Simulation summary

| Crystal | Space group | System | Method | Remark | Result | experiment |
|---|---|---|---|---|---|---|
| YFe₃ intermetallic | R3̄m, rhombohedral | -0.75% [0001] uniaxial strain | r2SCAN | - | average transverse strain 0.183 % | - |
| Mn3O4 | I41/amd | -1% biaxial strain in the (100) plane | HSE06 | not the ground state | magnetic moment per atom 1.86 μ_B/atom | unstrained Mn3O4 (body-centred tetragonal, I41/amd): saturation moment per atom = 0.264 μB (0 K) |
| Bi₂Te₃ (dibismuth tritelluride) | R3̄m, rhombohedral | +1.5% isotropic strain within the (0001) plane | PBE+D3(BJ) | - | lattice strain perpendicular to the (0001) planes -1.621 % | - |
| Hg4GeS6 | Cc | -0.75% biaxial strain in the (001) plane | PET-OMAD-S+D3(BJ) (machine-learned potential) | - | total energy per atom referenced to zero strain 0.625 meV per atom; average in-plane normal stress (+ tensile, − compressive) -0.588 GPa | - |
| niobium tungsten molybdenum sulfide (NbWMo₂S₈) | Pmm2, orthorhombic | -3% [010] uniaxial strain | rev-vdW-DF2 | - | average volume per atom 17.6 Å³ per atom | - |
| lanthanum manganese tin oxide (La₂MnSnO₆) | C2/m, monoclinic | +1% [100] uniaxial strain | PBEsol | - | unit-cell edge length a 10.08 Å; cell length b 5.660 Å; unit cell dimension c 5.731 Å; density 6.819 g/cm^3; mean nearest-neighbor separation 2.129 Å; distance from tin to the closest atom in its first coordination shell 2.068 Å | - |
| ordered GaTe₀.₅Se₀.₅ | Fmmm, orthorhombic | +0.5% isotropic strain within the (001) plane | PET-OMAD-S (machine-learned potential) | - | total energy per atom referenced to zero strain 0.289 meV per atom; average in-plane normal stress (+ tensile, − compressive) 0.384 GPa | - |
| K2CuBiBr6 | Fm-3m | at 1 GPa | PBE | - | conduction-band effective mass 0.28 m0 | - |
| Sr3HfTiO7 | I4mm | +2% biaxial strain in the (110) plane | HSE06 | - | calculated smallest direct gap 3.576 eV | - |
| MgBe2As2 | P-3m1 | - | r2SCAN | - | density 4.021 g/cm^3; mean nearest-neighbor separation 2.389 Å; unit-cell edge length a 3.779 Å; unit cell dimension c 6.415 Å; average As-site bond length (4 nearest neighbors) 2.301 Å | a = 3.781 Å (Guinier powder X-ray diffraction) |
| Na₂SrGeI₆ | P4/mmm, tetragonal | at a pressure of 1.5 GPa | PET-OMat-S (machine-learned potential) | - | average volume per atom 44.1 Å³ per atom | - |
| NaLiGe₂Ta₂O₁₀ | C2, monoclinic | at a pressure of 8 GPa | GLLB-SC | - | calculated smallest direct gap 6.178 eV | - |
| TaMoS₂Se₂ | P3m1, trigonal | biaxially strained by +3% in the (0001) plane, cell otherwise fixed | optB88-vdW | doubtful: the average over energy may be far from the value at the Fermi level itself, and can even change the other way | density of states N(E) averaged over approximately E_F ± 0.4 eV 0.379 states/eV per atom | - |
| vanadium platinum selenide (VPtSe₄) | P2/m, monoclinic | at a pressure of 6 GPa | PBEsol | - | magnetic moment per atom 0.21 μ_B/atom | - |
| Ta2O5 | Cmmm | -1.5% uniaxial strain along [001] | MACE-MPA-0 (machine-learned potential) | - | total energy per atom referenced to zero strain 6.655 meV per atom; stress along the uniaxial loading direction (positive for tension) -10.27 GPa | - |
| ordered In₀.₅Sc₀.₅N | P3m1, trigonal | - | r2SCAN | - | average volume per atom 15.0 Å³ per atom | - |
| LaSb₂FeO₆ | R3, rhombohedral | at a pressure of 7.5 GPa | revPBE | - | maximum site-projected spin moment 3.873 μ_B | - |
| trigonal elemental selenium | - | -1% [0001] uniaxial strain | PBEsol+D3(BJ) | - | hole conductivity effective mass (directional harmonic mean) 0.216 m0 | unstrained Se (trigonal, P3121): hole mass = 1.4 m_e (density-of-states) |
| rock-salt ScS | Fm-3m | -0.75% biaxial strain in the (110) plane | PBEsol | - | average volume per atom 17.0 Å³ per atom | unstrained ScS (Fm-3m): volume = 17.23 Å³/atom (diffraction) |
| bcc nickel | - | - | PW91 | - | magnetic moment per atom 0.55 μ_B/atom | Ni (bcc, Im-3m): saturation moment per atom = 0.52 μB (film, grown on GaAs(100), thickness up to 3.5 nm) |
| HfSSe | P3m1, trigonal | strained +4.5% in shear between [11̄00] and [112̄0] | LDA | - | lowest zone-centre optic mode frequency (negative when imaginary) 104.2 cm⁻¹ | - |
| tetragonal perovskite potassium metaniobate | - | - | HSE06@PBE | - | calculated E_gap 3.48 eV | - |
| hexagonal diamond Si | P63/mmc | - | GW (G0W0@PBE) | - | calculated smallest direct gap 1.573 eV | Si (phase not stated): smallest direct gap = 3.4 eV (4.2 K, at Γ point) |
| CoAl | R-3m | spins ferromagnetic | PBE | - | magnetic moment per atom 0.34 μ_B/atom | - |
| cubic BaTiO3 | Pm-3m | - | PBE | - | ΔE (vs. Pm phase) 18.10 meV per atom | - |
| Sb₂Se₂Te | R3̄m, rhombohedral | - | PBE+D3(BJ) | - | average volume per atom 27.9 Å³ per atom | Sb2Se2Te (R3m): volume = 28.79 Å³/atom (diffraction) |
| InCuO | Cmme | at 15 GPa | WC | - | density of states N(E) averaged over approximately E_F ± 0.2 eV 0.198 states/eV per atom | - |
| zincblende gallium(III) antimonide | F4̄3m, cubic | lattice fixed to that of GaBi | r2SCAN+D4 | - | VRH shear modulus G 29.59 GPa; E_VRH 67.82 GPa; C11 61.54 GPa; C12 17.12 GPa; C44 35.86 GPa; isotropic Poisson ratio (VRH) 0.146 | unstrained GaSb (F-43m): C12 = 40.3 GPa (at 298 K, from ultrasonic wave velocities); unstrained GaSb (ZnS type, F-43m): C44 = 43.2 GPa (single crystal, adiabatic); unstrained GaSb (cubic, F-43m): Young's modulus = 76 GPa (298 K), C11 = 88.5 GPa (298 K); unstrained GaSb (sphalerite, F-43m): Poisson's ratio = 0.3; unstrained GaSb (zincblende, F-43m): shear modulus = 35.4 GPa (isotropic polycrystal average) |
| 2H-tungsten(IV) selenide | - | +1% isotropic strain within the (0001) plane | PBE+D3(BJ) | without LO-TO splitting | top zone-centre optical mode 304 cm⁻¹ | unstrained WSe2 (P63/mmc): highest zone-centre phonon = 310 cm⁻¹ (resonant Raman scattering) |
| MnFeCo₃Ni₃ intermetallic | R3̄m, rhombohedral | - | PBEsol | - | average volume per atom 10.6 Å³ per atom | - |
| cubic CsPbBr3 | Pm-3m | - | PW91 | - | conduction-band effective mass 0.23 m0 | - |
| SnSi7C8 | P3m1 | -3% uniaxial strain along [0001] | MACE-MPA-0+D3(BJ) (machine-learned potential) | - | average volume per atom 10.8 Å³ per atom | - |